Simulation summary

[GLLB-SC] cubic AlSb, ε = +3% along [110], all other strain components zero: theoretical band gap = 1.8 eV [expt.: unstrained AlSb (F-43m): band gap 1.6 eV]
[HSE06@PBE] Li2CN2 (space group I4/mmm): theoretical band gap = 4.8 eV
[GW (G0W0 from PBE)] orthorhombic SiS2 (space group Ibam), -1.2% biaxial strain in the (100) plane: theoretical band gap = 4.3 eV
[DFT (PBEsol)] B2 MgAu (space group Pm-3m): theoretical band gap = 0.0 eV
[HSE06@PBE] magnesite (MgCO3) (space group R-3c): theoretical band gap = 7.2 eV
[DFT (PBEsol)] ZrO2 (space group P4_2/nmc): theoretical band gap = 4.0 eV [expt.: band gap 5.8 eV (tetragonal)]
[DFT (PBEsol)] PbZnS2 (space group P-4m2): theoretical band gap = 0.6 eV
[GW (G0W0 from PBE)] B1 CaS, under biaxial strain of +0.8% in the (111) plane: theoretical band gap = 4.1 eV [expt.: unstrained CaS (Fm-3m): band gap 4.4 eV (indirect)]
[GLLB-SC] zinc-blende CdTe (space group F-43m): theoretical band gap = 1.5 eV [expt.: band gap 1.44 eV (β, 300 K)]
[GW (G0W0 from PBE)] H2CdO2 (space group P-3m1), -2.4% (0001) biaxial strain, out-of-plane dimension fixed: theoretical band gap = 3.5 eV [expt.: H2CdO2 (P-3m1): band gap 4.45 eV (nanostructure, 40 nm, optical absorption)]
[B3LYP] zinc-blende AlAs (space group F-43m), under biaxial strain of -1% in the (111) plane: theoretical band gap = 2.8 eV [expt.: unstrained AlAs (zinc blende, F-43m): band gap 2.15 eV (300 K, indirect)]
[rSCAN] cadmoselite (CdSe), pressure: 4 GPa: theoretical band gap = 1.2 eV [expt.: CdSe (hexagonal, P63mc) at ambient pressure: band gap 1.7 eV]
[r2SCAN+D3(BJ)] ScC2 (space group P6/mmm), constrained to the ScB2 lattice: theoretical band gap = 0.0 eV
[HSE03] rutile GeO2 (space group P42/mnm): theoretical band gap = 3.3 eV [expt.: band gap 4.6 eV (rutile, single crystal, spectroscopic ellipsometry)]
[rSCAN] MoWC2 (space group P-3m1): theoretical band gap = 0.0 eV [expt.: MoWC2 (hexagonal, P-6m2): band gap 0 eV (a metal, no gap)]
[DFT (PBEsol)] fluorite-type CoSi2 (space group Fm-3m), -0.75% strain applied along the [001] axis: theoretical band gap = 0.0 eV
[AM05] NbVC (space group P3m1): theoretical band gap = 0.0 eV
[HSE06 hybrid DFT] GaAl2P2As (space group I-4m2): theoretical band gap = 2.2 eV
[HSE06@PBE] rock-salt LiCl: theoretical band gap = 7.9 eV [expt.: band gap 9.33 eV]
[GW (G0W0 from PBE)] zinc-blende BN, under biaxial strain of +2% in the (110) plane: theoretical band gap = 5.8 eV [expt.: unstrained BN (zincblende, F-43m): band gap 6.4 eV (300 K)]
[HSE06 hybrid DFT] KO3Br (space group R3m), under biaxial strain of +1.2% in the (0001) plane (remark: doubtful: the step to a band edge, which was taken from another method's bands, may not hold here): theoretical band gap = 5.2 eV
[DFT (PBEsol)] tetragonal AgGaS2 (remark: doubtful): theoretical band gap = 1.0 eV [expt.: band gap 2.62 eV (298 K)]
[r2SCAN meta-GGA] rhombohedral GeTe, under biaxial strain of -1% in the (0001) plane: theoretical band gap = 0.5 eV [expt.: unstrained GeTe (R3m): optical gap 0.5 eV]
[DFT (PBE)] hexagonal Pd2Si: theoretical band gap = 0.0 eV [expt.: band gap 0 eV (a metal, no gap)]
[GLLB-SC] ScGaN2 (space group P3m1): theoretical band gap = 3.8 eV
[PBE0@PBE] LiPN2 (space group I-42d), at 10 GPa: theoretical band gap = 5.7 eV
[GW (G0W0 from PBE)] 2H-SnS2 (space group P-3m1), +1.6% biaxial strain in the (0001) plane: theoretical band gap = 1.8 eV [expt.: unstrained SnS2 (2H, P-3m1): band gap 2.2 eV (indirect)]
[r2SCAN meta-GGA] YScAl2N4 (space group R-3m): theoretical band gap = 1.0 eV
[r2SCAN meta-GGA] BeZnSe2 (space group R3m), under biaxial strain of +1% in the (0001) plane: theoretical band gap = 2.9 eV
[DFT-LDA] Ga2AlP3 (space group I-4m2): theoretical band gap = 1.5 eV
[GW (G0W0 from PBE)] rock-salt MgO, shear strain of +3% between the [110] and [001] directions: theoretical band gap = 7.0 eV [expt.: unstrained MgO (rock-salt, Fm-3m): band gap 7.8 eV (approximate)]
[HSE06@PBE] CsBr (space group Fm-3m), on the lattice of CsCl: theoretical band gap = 5.8 eV [expt.: unstrained CsBr (Pm-3m): band gap 7.3 eV]